{"compound": "(010)-oriented TiCrNaO4 surface", "space_group": "Pmmn", "method": "DFT-r2SCAN", "surface energy per unit area [J m-2]": 0.61}
{"compound": "Pb2MoO5", "space_group": "C2/m", "method": "DFT-r2SCAN", "cell volume per atom [Å³ per atom]": 17.5, "experimental value": "volume = 16.98 Å³/atom (diffraction)"}
{"compound": "(001)-oriented Zr3Te2 surface", "space_group": "I4/mmm", "method": "DFT-r2SCAN", "surface energy per unit area [J m-2]": 0.07}
{"compound": "Sn2Hf8Sc2N9", "space_group": "P4/mmm", "method": "DFT-r2SCAN", "cell volume per atom [Å³ per atom]": 14.0}